Computed values

According to rSCAN, CuAu-ordered CuInSe2 (-1.5% biaxial strain in the (001) plane) has an energy relative to the unstrained cell of 2.212 meV/atom and a mean in-plane stress, positive in tension of -1.002 GPa.

According to mBJ, ZnSnSb2 (space group I-42d) (-3% uniaxial strain along [110]) has a calculated smallest direct gap of 0.271 eV. When unstrained ZnSnSb2 (I-42d) is measured, the band gap is 0.4 eV.

At the WC level, zinc-blende BeTe shows a volume of 22 Å³ per atom.

According to HSE06, In2B5Sb7 (space group R3m, no. 160) has a volume of 22 Å³ per atom.